Computed values

ilmenite-type MnO3Sn in R-3, rhombohedral (T = 600 K) was studied in r2SCAN+U, where its phononic part of the thermal conductivity for heat flow along the crystallographic a axis equals 4.4 W/m-K, its κ_L along b equals 4.4 W/m-K and its phonon thermal conductivity parallel to c equals 3.2 W/m-K.

Within r2SCAN+rVV10, F12GeTe2 in Pnnm, orthorhombic (T = 300 K) is found to have a κ_L of 0.71 W/m-K, a κ_L (isotopically pure) of 0.71 W/m-K, a lattice thermal conductivity of a polycrystal with 100 nm grains of 0.68 W/m-K, a lattice component of thermal diffusivity of 0.32 mm²/s, a heat capacity at constant volume (C_v) of 2.19 MJ/(m³ K) and a mode-heat-capacity-weighted average anharmonic linewidth as a percentage of frequency of 7.1.

CaO3P in P2_1/c, monoclinic (T = 600 K) was studied in DFT-r2SCAN, where its κ_L equals 2.1 W/m-K, its κ_L (isotopically pure) equals 2.1 W/m-K, its lattice thermal conductivity of a polycrystal with 100 nm grains equals 1.8 W/m-K, its lattice component of thermal diffusivity equals 0.89 mm²/s, its heat capacity at constant volume (C_v) equals 2.37 MJ/(m³ K) and its mode-heat-capacity-weighted average anharmonic linewidth as a percentage of frequency equals 5.2.

In the lab, MoSe2 (P63/mmc) shows a thermal conductivity of 35 W/(m K) (in the basal plane, 295 K, time-domain thermoreflectance). Within r2SCAN+rVV10, 2H-MoSe2 (T = 300 K) is found to have a κ_L of 34 W/m-K, a κ_L (isotopically pure) of 37 W/m-K, a lattice thermal conductivity of a polycrystal with 100 nm grains of 14 W/m-K, a lattice component of thermal diffusivity of 18 mm²/s, a heat capacity at constant volume (C_v) of 1.84 MJ/(m³ K) and a mode-heat-capacity-weighted average anharmonic linewidth as a percentage of frequency of 0.30.

Within DFT-r2SCAN, BaCaMg2Si2 (barium calcium magnesium silicide) in P-3m1, trigonal (T = 300 K) (remark: metallic, and in good metals electrons carry most of the heat; the lattice part leaves out scattering by electrons, so may be too high) is found to have a phononic part of the thermal conductivity for heat flow along the crystallographic a axis of 2.2 W/m-K, a κ_L along b of 2.2 W/m-K and a phonon thermal conductivity parallel to c of 0.96 W/m-K.

Within DFT-r2SCAN, Ca2CuRuO6 in P21/c (at 300 K) is found to have a κ_L of 4.7 W/m-K, a κ_L (isotopically pure) of 4.7 W/m-K, a lattice thermal conductivity of a polycrystal with 100 nm grains of 3.6 W/m-K, a lattice component of thermal diffusivity of 1.6 mm²/s, a heat capacity at constant volume (C_v) of 2.99 MJ/(m³ K) and a mode-heat-capacity-weighted average anharmonic linewidth as a percentage of frequency of 2.6.

CaSnS3 (calcium tin sulfide) in R-3, rhombohedral (T = 300 K) was studied in DFT-r2SCAN, where its κ_L equals 3.8 W/m-K, its κ_L (isotopically pure) equals 3.8 W/m-K, its lattice thermal conductivity of a polycrystal with 100 nm grains equals 2.4 W/m-K, its lattice component of thermal diffusivity equals 2.4 mm²/s, its heat capacity at constant volume (C_v) equals 1.58 MJ/(m³ K) and its mode-heat-capacity-weighted average anharmonic linewidth as a percentage of frequency equals 2.3.

ordered Hf0.5Ti0.5O2 in P2/c, monoclinic (T = 300 K) was studied in DFT-r2SCAN, where its κ_L equals 5.0 W/m-K, its κ_L (isotopically pure) equals 5.0 W/m-K, its lattice thermal conductivity of a polycrystal with 100 nm grains equals 3.9 W/m-K, its lattice component of thermal diffusivity equals 1.7 mm²/s, its heat capacity at constant volume (C_v) equals 2.92 MJ/(m³ K) and its mode-heat-capacity-weighted average anharmonic linewidth as a percentage of frequency equals 2.8.